First-principles data

[HISS] wurtzite AlN in P6_3mc, with r2SCAN cell and atomic positions: calculated band gap = 6.62 eV [observed: band gap = 6.2 eV (2H, direct)]
[B3LYP] monoclinic In6S7 in P2_1/m: calculated band gap = 1.61 eV [observed: band gap = 0.75 eV (intrinsic dark conductivity)]
[r²SCANh] orthorhombic ZnGeN2 in Pna2_1, with r2SCAN cell and atomic positions: calculated band gap = 3.06 eV [observed: band gap = 3.4 eV (beta-NaFeO2-type orthorhombic, powder, UV-vis diffuse reflectance)]
[PBE0] monoclinic Cu2GeS3 in Cc: calculated band gap = 2.02 eV [observed: band gap = 1.59 eV (exciton photoluminescence)]
[HISS] diamond cubic Si, with r2SCAN cell and atomic positions: calculated band gap = 1.42 eV [observed: band gap = 1.11 eV (298 K)]
[r²SCANh] alpha-Sn2Hg3K2S8: calculated band gap = 2.31 eV [observed: band gap = 2.39 eV (α, orthorhombic)]
[G0W0 from r²SCAN] orthorhombic ZnSb in Pbca, with r2SCAN cell and atomic positions: calculated band gap = 0.62 eV [observed: band gap = 0.5 eV (298 K)]
[HSE06] orthorhombic CsB3O5 in P2_12_12_1, with r2SCAN cell and atomic positions: calculated band gap = 7.22 eV [observed: optical gap = 7.42 eV (absorption edge)]
[r²SCAN0] hexagonal Ga3Ce3Ge2O10S3 in P-62c, with r2SCAN cell and atomic positions: calculated band gap = 4.46 eV
[r2SCAN] monoclinic PbAg7P3S12 in P2_1/c: calculated band gap = 2.03 eV [observed: PbAg7P3S12 (monoclinic): band gap = 2.09 eV]
[HSE06] chalcopyrite SnCdAs2 in I-42d, geometry optimized at the r²SCAN+rVV10 level: calculated band gap = 0.26 eV [observed: band gap = 0.26 eV (chalcopyrite, 298 K)]
[vdW-DF3-opt2] orthorhombic V2O5 in Pmmn: calculated band gap = 1.70 eV [observed: band gap = 2.17 eV (n-type, bulk oxide)]